First-principles data

Q: What does r2SCAN meta-GGA give for Ti3MoSi3Ge (Pm) (+2% biaxial strain in the (001) plane)?
A: The density of states within about 0.2 eV of the Fermi energy is 0.519 states/eV per atom.

Task: estimate the DFT-LDA result for fcc Ti.
Answer: density of states within about 0.2 eV of the Fermi energy 1.582 states/eV per atom and mean Fermi speed 3.785 10⁵ m/s

Task: estimate the r²SCAN+rVV10 result for rock-salt CrN (remark: not the ground state).
Answer: density of states within about 0.2 eV of the Fermi energy 0.487 states/eV per atom, mean Fermi speed 2.158 10⁵ m/s, electron spin polarization in an energy window around E_F 83.49 % and largest on-site spin moment 2.477 μB
Experiment gives it an ordered moment of 2.4 μB (for Cr, in the orthorhombic phase below the Néel point, by neutron diffraction).

Q: What does DFT (PBE) give for the manganese silicide MnSi (Pm-3m, cubic)?
A: The density of states within about 0.2 eV of the Fermi energy is 0.990 states/eV per atom and the mean Fermi speed is 3.902 10⁵ m/s.

Task: estimate the DFT (PBE) result for ZnSiSb2 (P3m1, trigonal).
Answer: density of states within about 0.2 eV of the Fermi energy 0.294 states/eV per atom and mean Fermi speed 3.815 10⁵ m/s

Q: What does WC give for the tantalum zirconium phosphide TaZr2P3 (I4/mmm, tetragonal)?
A: The density of states within about 0.2 eV of the Fermi energy is 0.518 states/eV per atom.

Q: What does DFT-LDA give for TaMoS2Se2 (P-6m2, hexagonal)?
A: The density of states within about 0.2 eV of the Fermi energy is 0.465 states/eV per atom.

Task: estimate the vdW-DF-cx result for Hf2CN (R-3m, rhombohedral) (uniaxially strained by +2% along [0001]).
Answer: density of states within about 0.2 eV of the Fermi energy 0.226 states/eV per atom and mean Fermi speed 9.140 10⁵ m/s